Calculated properties

At the DFT-PBEsol level, rhombohedral Zn<sub>3</sub>Mg<sub>4</sub>O<sub>7</sub> [R3m] (+0.5% biaxial strain in the (0001) plane) shows a strain perpendicular to the (0001) plane of -0.293 %. In experiments on SiO2 (P3221), the volume is 12.56 Å³/atom (diffraction). At the rSCAN level, alpha-quartz SiO2 [P3221] shows an average volume per atom of 12.6 Å^3/atom. At the DFT (LDA) level, Sc2InN3 [Immm] (-2.4% uniaxial strain along [100]) shows an average volume per atom of 11.2 Å^3/atom. According to DFT (LDA), cubic PbCsBr<sub>3</sub> [Pm-3m] has a theoretical minimum direct band gap of 1.498 eV. According to DFT-r2SCAN, monoclinic Hf<sub>3</sub>CN<sub>2</sub> [C2/m] has a unit-cell parameter a of 16.72 Å, a cell length b of 3.220 Å, a lattice parameter c of 5.581 Å, a mass density of 13.49 g cm⁻³, a mean distance to the closest neighbouring atom of 2.259 Å and an angle between the a and c axes of the conventional cell of 109.5 °. According to PBE+D3(BJ), VHf2S3Se3 [P3m1] has an average volume per atom of 21.4 Å^3/atom. In experiments on GaP (F-43m) at ambient pressure, the volume is 20.24 Å³/atom (diffraction). According to PET-OMat-S+D3(BJ) (machine-learned potential), zinc-blende GaP [F-43m] (at 4 GPa) has an average volume per atom of 19.3 Å^3/atom. At the rev-vdW-DF2 level, monoclinic Sn<sub>2</sub>W<sub>2</sub>SeTe<sub>7</sub> [Pm] shows a mean bond length between the Sn site and its 8 nearest neighbours of 3.176 Å. According to DFT-PBE, hexagonal Co<sub>3</sub>Cu<sub>9</sub>Y<sub>2</sub>As<sub>7</sub> [P-6] has a maximum local spin moment of 0.020 Bohr magnetons. At the PBE+D3(BJ) level, orthorhombic TiZrN<sub>2</sub>I<sub>2</sub> [Pmm2] (-1.6% uniaxial strain along [100]) shows a theoretical minimum direct band gap of 0.340 eV. At the MACE-MPA-0 (machine-learned potential) level, InAl3O6 [Pm] shows an enthalpy of formation of -2.56 eV/atom. At the DFT-PBEsol level, a sheet of HfSSe shows an EA of 5.10 eV. According to DFT-PBE, YSc2AlN4 [C2/m] (+2% biaxial strain in the (100) plane) has an elastic strain energy of 11.28 meV/atom and a direction-averaged in-plane stress σ<sub>ip</sub> (positive for tension) of 7.593 GPa. At the PET-OMat-S (machine-learned potential) level, GaN (+2% uniaxial strain along [1-100]) shows a lowest optical phonon frequency at Γ (imaginary shown as negative) of 145.4 cm⁻¹. Experimentally, Co2Al5 (P63/mmc) has a volume of 13.67 Å³/atom (diffraction). According to PET-OMAD-S (machine-learned potential), Co2Al5 [C2/m] has an average volume per atom of 13.4 Å^3/atom. According to MACE-MPA-0 (machine-learned potential), monoclinic LaP<sub>3</sub>O<sub>8</sub> [Cm] has an enthalpy of formation of -2.29 eV/atom. At the MACE-MPA-0 (machine-learned potential) level, monoclinic Ge<sub>4</sub>WSnO<sub>8</sub> [P2/m] (remark: doubtful: it relaxed to a cell whose proportions differ from the given one's by over 8%) shows a bulk elastic modulus of 69 GPa. At the optB88-vdW level, BaSrF4 [R-3m] shows a CBM effective mass of 0.48 m_0. At the GLLB-SC level, monoclinic HfGe<sub>2</sub>TiO<sub>8</sub> [C2/m] (+2% biaxial strain in the (010) plane) shows a CBM effective mass of 0.56 m_0. At the DFT-PBEsol level, tetragonal BaTe<sub>2</sub> [I4/mcm] (remark: doubtful: the gap is so narrow that the bands may be inverted) shows a hole conductivity effective mass (directional harmonic mean) of 0.363 m_0. At the PBE+D3(BJ) level, trigonal TiHfSSe<sub>3</sub> [P3m1] shows a bulk elastic modulus of 38 GPa. At the PET-OMat-S (machine-learned potential) level, monoclinic NbLiO<sub>3</sub> [P2<sub>1</sub>/c] (+3% uniaxial strain along [010]) shows an elastic strain energy of 3.696 meV/atom and a uniaxial stress (tension positive) of 3.097 GPa. At the MACE-MPA-0 (machine-learned potential) level, tetragonal AgZnPt<sub>2</sub> [P4/mmm] (-3% biaxial strain in the (001) plane) shows a lowest optical phonon frequency at Γ (imaginary shown as negative) of 88.79 cm⁻¹. At the GFN1-xTB (tight binding) level, trigonal SnSi<sub>7</sub> [P3m1] (-1% biaxial strain in the (0001) plane) shows an average DOS within approximately ±0.2 eV of the Fermi level of 0.113 states/eV per atom, an elastic strain energy of 2.404 meV/atom and a direction-averaged in-plane stress σ<sub>ip</sub> (positive for tension) of -1.548 GPa.